DFT results

1. orthorhombic Ba3 O4 Sn1 in Pmn2₁: hybrid DFT (HSE06) volume 20.2 Å³/atom
2. KRh5P3 in Cmcm: DFT (r2SCAN) volume 16.1 Å³/atom
3. rhombohedral Bi1 Ga1 O3 in R3c: DFT (r2SCAN) volume 12.1 Å³/atom
4. tetragonal Hf4 Te4 V1 in I4/m: DFT (PBEsol) volume 22.6 Å³/atom
5. AlB2-type yttrium diboride in P6/mmm: r²SCAN+rVV10 volume 12.1 Å³/atom [experiment: volume = 11.98 Å³/atom (diffraction)]
6. cubic Mn7 O8 in Fm3̄m: r²SCAN+U volume 11.3 Å³/atom
7. cubic Ca6 O2 Pb1 Si1 in Fm3̄m: DFT (r2SCAN) volume 21.6 Å³/atom
8. monoclinic Al1 C2 Li1 Si1 in P2₁/c: DFT (r2SCAN) volume 10.7 Å³/atom
9. Ba2Ca13Pt6In3 in C2/m: DFT (r2SCAN) volume 29.2 Å³/atom
10. orthorhombic Mn5 Si16 V3 in Fmmm: DFT (r2SCAN) volume 11.8 Å³/atom
11. monoclinic Bi1 Li2 Lu1 Te4 in P2/m: r²SCAN+rVV10 volume 28.4 Å³/atom
12. tetragonal Ag1 Cu1 Ti2 in P4/nmm: DFT (r2SCAN) volume 15.7 Å³/atom